| Formula | Space group | Case | observed | Theory | Computed band gap E_g [eV] |
|---|---|---|---|---|---|
| AlBN2 | R3m | +1% biaxial strain in the (0001) plane | - | PBEsol | 3.10 |
| orthorhombic TiBaO3 | - | +2.4% biaxial strain parallel to (100), zero out-of-plane strain | unstrained TiBaO3 (tetragonal, P4mm): band gap 3.26 eV (298 K) | HSE06 | 4.10 |
| Ga3Al3Sb5P | P3m1 | - | - | SCAN | 0.00 |
| CuAu-I-type MnPt | - | - | band gap 0 eV (metallic, no gap) | PBEsol | 0.00 |
| BiLiSe2 | P4mm, tetragonal | - | - | PBE | 0.35 |
| V2SeS | C2/m | -0.75% uniaxial strain along [010] | - | PBEsol | 0.00 |
| LiNa5F6 | C2/m, monoclinic | uniaxial ε_[100] = -1.5%, ε_⊥ = 0 | - | HSE06@PBE | 8.56 |
| Pt2SSeTe2 | Pm | +2% biaxial strain in the (001) plane, other dimensions held | - | rev-vdW-DF2 | 0.00 |
| BaCsI3 | Pm-3m, cubic | - | - | B3PW91 | 4.74 |
| O3-CoNaO2 | R-3m, rhombohedral | uniaxial strain ε = +2.4% along [1-100] | - | vdW-DF2 | 0.80 |
| Sr2Cl2BrI | R3m, rhombohedral | - | - | PBEsol | 4.09 |
| W3Ta | Ama2, orthorhombic | - | - | PBE+SOC | 0.00 |
| SnGe3Se4 | Pm, monoclinic | uniaxial strain ε = -1.5% along [010] | - | GLLB-SC | 1.11 |
| Cd2AsI | R-3m, rhombohedral | biaxially strained by -1% in the (10-10) plane | - | PBEsol | 0.00 |
| Ta2MgO6 | P42/mnm, tetragonal | under 12 GPa | Ta2MgO6 (P42/mnm): optical gap 4.28 eV (at an unstated temperature, from the absorption edge in transmission, on a single crystal) | HSE06@PBE | 4.96 |
| VAsF | Cmmm, orthorhombic | - | - | HSE03 | 0.00 |